compound & space group & system & theory & remark & result & observed \\
\hline
SnSi$_{3}$Ge$_{4}$ & #9 & - & r2SCAN & - & E$_{f}$ 0.07 eV/atom & - \\
NbAs & #109 & - & PBEsol & - & lowest zone-center optical phonon frequency (negative if imaginary) 147.1 cm-1 & - \\
BiAsCr2O6 & R3 & - & PBE & - & net spin moment 0.60 μ_B/atom & - \\
In$_{2}$Al$_{4}$As$_{4}$BiP & #156 & - & GFN1-xTB (tight binding) & - & volume 24.8 Å^3/atom & - \\
RuCoNi & #156 & - & PBE & - & unit-cell parameter a 2.593 Å; unit-cell edge length c 6.215 Å; density ρ 10.03 g/cc; average nearest-neighbour interatomic distance 2.523 Å & - \\
Zr$_{3}$SnO$_{8}$ & #221 & - & r2SCAN & - & E$_{f}$ -3.14 eV/atom & - \\
HfSnS$_{4}$ & #164 & - & r2SCAN+rVV10 & - & hole effective mass (harmonic mean over directions) 0.817 m0 & - \\
Y2Sc3N5 & C2/m & +1.6% uniaxial strain along [100], other dimensions held & MACE-MPA-0 (machine-learned potential) & - & E(ε) − E(0) 4.101 meV atom⁻¹; uniaxial stress σ (positive in tension) 6.310 GPa & - \\
SiGe & #156 & - & PBEsol & - & volume 21.3 Å^3/atom & - \\
NaGaTe2 & - & sheet & r2SCAN & doubtful & work function Φ 5.40 eV & - \\
Al$_{3}$P$_{2}$As & #44 & +1% uniaxial strain along [001] & PBEsol & - & maximum first-shell As–neighbour separation r$_{max}$ 2.457 Å; mean strain normal to the load axis -0.334 % & - \\
Si$_{4}$Ge$_{3}$C & #215 & - & PBEsol & doubtful & density of states N(E) averaged over approximately E$_{F}$ ± 0.2 eV 0.057 states/eV per atom & - \\
WGeO$_{4}$ & #198 & - & PET-OMat-S (machine-learned potential) & - & ΔE (vs. Pnna phase) 102.6 meV atom⁻¹ & - \\
Ge$_{3}$Si$_{3}$N$_{8}$ & #174 & - & PBE & - & volume 11.8 Å^3/atom & - \\
GeSi$_{3}$ & #156 & -2.4% biaxial strain in the (0001) plane & PBE0 & - & computed min. direct gap 2.436 eV & - \\
MnCoGe & #194 & +2% biaxial strain in the (0001) plane & PBEsol & - & volume 12.1 Å^3/atom & - \\
cubic perovskite CaZrO$_{3}$ & - & - & r2SCAN & - & computed band gap 3.88 eV & - \\
Zn$_{2}$SSe & #31 & +1.6% biaxial strain in the (010) plane, other dimensions held & HSE06@PBE & - & computed min. direct gap 2.496 eV & - \\
CuInC2O6 & R-3 & +2.25% biaxial strain in the (0001) plane & PBE & - & strain along the (0001) plane normal -2.485 % & - \\
NbSSe & - & 2D sheet, +1.5% biaxial strain in its plane & PBEsol & doubtful & work function Φ 5.92 eV & - \\
CuAgB$_{2}$C$_{2}$ & #164 & - & PET-OMat-S (machine-learned potential) & doubtful: it relaxed to a cell whose proportions differ from the given one's by over 8% & volume 11.0 Å^3/atom & - \\
InAlP2 & R3m & +1.2% uniaxial strain along [11-20] & SevenNet-l3i5 (machine-learned potential) & - & volume 23.7 Å^3/atom & - \\
WMo3N4 & P-6m2 & - & LDA & - & density of states N(E) averaged over approximately E$_{F}$ ± 0.2 eV 0.353 states/eV per atom & - \\
Fe$_{3}$Pd & #187 & - & EAM (force field) & - & volume 12.7 Å^3/atom & Fe3Pd (Pm-3m): volume 13.91 Å³/atom (diffraction) \\
CuZnSn$_{2}$O$_{6}$ & #146 & - & vdW-DF-cx & - & density of states N(E) averaged over approximately E$_{F}$ ± 0.2 eV 0.409 states/eV per atom; spin polarization around the Fermi energy -99.59 %; maximum spin magnetic moment on a single atom 0.592 μB & - \\
GaAlInN3 & P3m1 & - & PBEsol & - & volume 10.1 Å^3/atom & - \\
BaHg2SnO5 & P3m1 & - & r2SCAN+D3(BJ) & - & volume 14.4 Å^3/atom & - \\
CdZn$_{5}$S$_{6}$ & #156 & at 1.5 GPa & Stillinger-Weber (force field) & - & volume 20.2 Å^3/atom & - \\
Sc$_{2}$Te$_{3}$ & #166 & - & PBE+D3(BJ) & - & density ρ 5.519 g/cc; average nearest-neighbour interatomic distance 2.859 Å; unit-cell parameter a 4.063 Å; unit-cell edge length c 29.84 Å; ⟨d$_{NN}$⟩ (Sc site, 6-fold coordination) 2.914 Å & Sc2Te3 (hexagonal): density 5.29 g/cm³ (298 K) \\
AlGaO$_{3}$ & #161 & - & PBEsol & - & hole effective mass (harmonic mean over directions) 1.470 m0 & - \\
AgCuMn$_{2}$Sb$_{2}$ & #115 & - & PBEsol & - & E$_{f}$ 0.19 eV/atom & - \\
InGa$_{3}$Sb$_{4}$ & #115 & P-4m2 order & r2SCAN & - & volume 30.4 Å^3/atom & - \\